DFT results

According to SevenNet-0 (machine-learned potential), CaSbBr (Fmmm, orthorhombic) has a volume of 30 Å³ per atom.
At the r²SCAN level, AgInSn2 (P-6m2) shows a volume of 26 Å³ per atom.
At the MACE-MPA-0 (machine-learned potential) level, LiAgCO₃ (P1, triclinic) (P1 ordering, 67% unlike pairs) (remark: doubtful: it relaxed to a cell whose proportions differ from the given one's by over 8%) shows a volume of 13 Å³ per atom.
At the PBE level, Lu₂Zn₁₇ (R-3m, rhombohedral) shows a volume of 16 Å³ per atom. Experiment gives Lu2Zn17 (R-3m) a volume of 15.85 Å³/atom (diffraction).